Q: What does PBE0 give for C [Fd-3m]?
A: The computed band gap is 6.0 eV.
In experiments on it, the band gap is 5.5 eV (diamond, 298 K).

Q: What does DFT (r2SCAN) give for YSc2In2N5 [Imm2]?
A: The computed band gap is 1.4 eV.

Task: estimate the GW (G0W0@PBE) result for InGaS2 [P-6m2].
Answer: computed band gap 1.9 eV

Q: What does HSE06@PBE give for AgLiCl2 [R-3m]?
A: The computed band gap is 4.1 eV.

Task: estimate the DFT (LDA) result for 2H-WSSe [P63mc] (shear strain of +3.6% between the [0001] and [11-20] directions).
Answer: computed band gap 0.8 eV
Experimentally, WSSe (P3m1) has an optical gap of 1.84 eV (film, 1 layer, photoluminescence band centre).

Q: What does DFT (r2SCAN) give for GaBP2 [P-3m1]?
A: The computed band gap is 0.0 eV.

Task: estimate the MS2 result for WMoN2 [P3m1] (+1% uniaxial strain along [11-20]).
Answer: computed band gap 0.0 eV

Q: What does WC give for Hf3TiN4 [Pm-3m] (-1.2% uniaxial strain along [111])?
A: The computed band gap is 0.0 eV.

Task: estimate the DFT (LDA) result for BaTiO3 [Amm2].
Answer: computed band gap 2.0 eV
In experiments on BaTiO3 (perovskite, P4mm), the band gap is 3.3 eV (approximate).

Task: estimate the DFT (PBEsol) result for In6Sb5N [P31m] (biaxially strained by -3.6% in the (0001) plane, cell otherwise fixed).
Answer: computed band gap 0.0 eV

Q: What does DFT (PBEsol) give for InAlO3 [R3c]?
A: The computed band gap is 2.4 eV.

Task: estimate the DFT (LDA) result for CaCdGeP2 [P63mc] (-2% uniaxial strain along [11-20]).
Answer: computed band gap 0.0 eV